First-principles data

DFT (PBEsol) run on TaVSe5 in I4mm finished: lattice constant a = 6.584 Å, lattice constant c = 11.70 Å, density = 4.103 g/cm³, mean distance to the nearest neighbour = 2.335 Å, shortest distance from Ta to its first shell of neighbours = 2.358 Å, longest distance from Ta to its first shell of neighbours = 2.456 Å
DFT (PBEsol) run on hafnium diselenide, freestanding sheet finished: electron affinity = 5.04 eV
DFT-LDA run on Sc2AlGaO6 in R3, ε_biax = +2.4% in the (0001) plane finished: hole mass (harmonic mean over directions) = 0.958 m_e
rVV10 run on SnPbGe2Se4 in Pm, +2.25% biaxial strain in (001), no Poisson relaxation finished: mean distance to the nearest neighbour = 2.732 Å, shortest distance from Se to its first shell of neighbours = 2.586 Å, longest distance from Se to its first shell of neighbours = 3.544 Å
DFT (PBE) run on cupric oxide in P42/mmc, ε_biax = +1% in the (001) plane finished: strain normal to the (001) plane = -0.720 %
DFT (PBEsol) run on Cs2NiO2 in I4/mmm, ε_biax = -1.6% in the (001) plane finished: lattice constant a = 4.283 Å, lattice constant c = 13.56 Å, density = 4.760 g/cm³, mean distance to the nearest neighbour = 2.229 Å, shortest distance from Cs to its first shell of neighbours = 3.048 Å, longest distance from Cs to its first shell of neighbours = 3.070 Å; vs measured: unstrained Cs2NiO2 (I4/mmm): a = 4.407, c = 13.561 Å (298 K, powder X-ray diffraction)
GFN1-xTB (tight binding) run on zirconium disulfide, freestanding sheet, +0.75% in-plane biaxial strain (remark: without LO-TO splitting) finished: top optical phonon = 277 cm-1
DFT (PBE) run on rock-salt hafnium carbide in Fm-3m finished: bulk modulus = 240 GPa; vs measured: bulk modulus 241 GPa (298 K)